First-principles data

* tetragonal ordered Ga0.5Sc0.5N (P-4m2): GW (G0W0 from PBEsol) calculated direct band gap 3.764 eV
* monoclinic ordered W0.5Mo0.5SSe (Pm), under biaxial strain of +3% in the (001) plane, other dimensions fixed: HSE06@PBE calculated E_gap 0.78 eV [measured: W0.5Mo0.5SSe (alloy, P63/mmc): optical gap = 1.74 eV (nanostructure, UV-Vis absorbance)]
* cubic Ni3Zr (Pm-3m): AM05 formation energy per atom -0.45 eV per atom
* hexagonal Ni9Fe (P-6m2): DFT-PBE volume 11.0 Å3/atom
* orthorhombic TiNa4P2O9 (Cmme), +4.5% [010]/[100] shear strain: DFT (r2SCAN) ΔE vs. the undeformed cell 1.009 meV/atom, stress in shear 0.855 GPa
* GeZr3O8 (I4/mmm): DFT (r2SCAN) lowest zone-center optical phonon frequency (negative if imaginary) -539.9 1/cm
* calcite-type cadmium(II) carbonate: PBE0@PBE calculated direct band gap 6.051 eV
* orthorhombic ordered LaCl1.5I1.5 (Amm2): MACE-MPA-0+D3(BJ) (machine-learned potential) volume 31.8 Å3/atom
* monoclinic ordered W0.25Mo0.75SSe (Pm), (001)-plane biaxial strain: -2%: GFN1-xTB (tight binding) (remark: doubtful: it relaxed to a cell whose proportions differ from the given one's by over 8%) hole effective mass mh* harmonically averaged over directions 1.279 m_e, ΔE vs. the undeformed cell 8.525 meV/atom, average in-plane normal stress (+ tensile, − compressive) -3.832 GPa
* monoclinic PtZrS4 (P2/m), (100)-plane biaxial strain: -3%: PBE+D3(BJ) calculated E_gap 0.45 eV
* trigonal AlScAg2O4 (P-3m1): SevenNet-0 (machine-learned potential) (remark: without LO-TO splitting) highest phonon wavenumber at q = 0 (without LO–TO splitting) 678 1/cm
* rhombohedral ordered MnHf0.5Ti0.5O3 (R3): mBJ maximum local spin moment 4.561 μB
* monoclinic NiFe2 (C2/m), (001)-plane biaxial strain: +1%: DFT-PBE average DOS within approximately ±0.2 eV of the Fermi level 0.776 states/eV per atom, spin polarization P close to the Fermi level -49.01 %, maximum local spin moment 2.638 μB
* cubic Ga3Li (Pm-3m), same cell size and shape as LiAl3: PBEsol+D3(BJ) (remark: without LO-TO splitting) highest phonon wavenumber at q = 0 (without LO–TO splitting) 341 1/cm
* Sr2ZrRuO6 (C2/m), +1% uniaxial strain along [100]: DFT-PBE unit cell dimension a 9.987 angstrom, b lattice parameter 5.703 angstrom, length of lattice vector c 5.767 angstrom, ρ_calc 5.781 g/cm³, average nearest-neighbour interatomic distance 2.124 angstrom, shortest O nearest-neighbour distance 2.001 angstrom
* monoclinic Zn2Ag2LaNa (Cm), uniaxial strain ε = -0.8% along [010]: DFT-PBEsol unit cell dimension a 10.43 angstrom, b lattice parameter 4.626 angstrom, length of lattice vector c 7.249 angstrom, ρ_calc 6.627 g/cm³, average nearest-neighbour interatomic distance 2.772 angstrom, shortest La nearest-neighbour distance 3.089 angstrom